{"formula": "L10 NiCu", "xc": "r2SCAN meta-GGA", "ΔHf [eV per atom]": 0.08}
{"formula": "RuOs3Al4", "sg": "Im-3m, no. 229", "xc": "GGA-PBEsol", "ΔHf [eV per atom]": -0.44}
{"formula": "TiNbGe", "sg": "P3m1, no. 156", "xc": "r2SCAN meta-GGA", "ΔHf [eV per atom]": -0.07}
{"formula": "Cs4ICl3", "sg": "Im-3m", "xc": "DFT-LDA", "ΔHf [eV per atom]": -2.06}
{"formula": "RuAgCu2", "sg": "I-4m2, no. 119", "xc": "GGA-PBEsol", "ΔHf [eV per atom]": 0.46}
{"formula": "CaAl2Si2-type BaMg2As2", "sg": "P-3m1", "xc": "GGA-PBEsol", "ΔHf [eV per atom]": -0.96}
{"formula": "shandite-type Ni3In2S2", "xc": "GGA-PBE", "ΔHf [eV per atom]": -0.42}
{"formula": "LaAuGe", "sg": "P63mc", "xc": "vdW-DF-C09", "ΔHf [eV per atom]": -0.88}
{"formula": "NaTaN2", "sg": "R-3m, no. 166", "xc": "BLYP", "remark": "doubtful: it includes the strain energy of another functional's geometry", "ΔHf [eV per atom]": -0.94}
{"formula": "β-cristobalite SiO2", "sg": "I-42d", "xc": "revPBE", "ΔHf [eV per atom]": -2.49, "experiment": "SiO2 (α-tridymite): formation enthalpy -3.1406 eV/atom (298 K)"}
{"formula": "delta-TiCu", "xc": "GGA-PBE", "ΔHf [eV per atom]": -0.04, "experiment": "TiCu (P4/nmm): formation enthalpy -22.25 kJ/mol (calorimetry)"}
{"formula": "Ti2RuCu", "sg": "P4mm", "xc": "DFT-LDA", "remark": "doubtful: it includes the strain energy of another functional's geometry", "ΔHf [eV per atom]": -0.19}
{"formula": "ordered LiI0.75Cl0.25", "sg": "Pm-3m, no. 221", "xc": "PET-OMAD-S (machine-learned potential)", "ΔHf [eV per atom]": -1.42}
{"formula": "In2Sn", "sg": "Fm-3m, no. 225", "xc": "r2SCAN meta-GGA", "ΔHf [eV per atom]": 0.05}
{"formula": "TiVCN", "sg": "P3m1, no. 156", "xc": "GGA-PBEsol", "ΔHf [eV per atom]": -0.80}
{"formula": "NaO4Re", "sg": "I41/a", "xc": "GGA-PBEsol", "ΔHf [eV per atom]": -1.85, "experiment": "formation enthalpy -1057 kJ/mol (evaluated thermochemical data)"}
{"formula": "ZrAg2Zn", "sg": "Fm-3m, no. 225", "xc": "DFT-LDA", "ΔHf [eV per atom]": -0.15}
{"formula": "Y3AgIr2", "sg": "P-3m1, no. 164", "xc": "DFT-LDA", "ΔHf [eV per atom]": -0.68}
{"formula": "ordered Mg0.25Zn0.75", "sg": "P63/mmc, no. 194", "xc": "MACE-MPA-0 (machine-learned potential)", "ΔHf [eV per atom]": -0.07}
{"formula": "NbRuRhGa", "sg": "P4mm, no. 99", "xc": "r2SCAN+D3(BJ)", "ΔHf [eV per atom]": -0.51}
{"formula": "WGeC2", "sg": "P-4m2, no. 115", "xc": "MACE-MPA-0 (machine-learned potential)", "ΔHf [eV per atom]": 0.54}
{"formula": "TiTaW2", "sg": "Cmm2", "xc": "GGA-PBEsol", "ΔHf [eV per atom]": 0.00}
{"formula": "LuScInN3", "sg": "I4mm, no. 107", "xc": "r2SCAN meta-GGA", "remark": "doubtful: it includes the strain energy of another functional's geometry", "ΔHf [eV per atom]": -1.38}
{"formula": "NaCuSi", "sg": "P63/mmc", "xc": "PET-MAD-S 1.6 (machine-learned potential)", "ΔHf [eV per atom]": 0.13}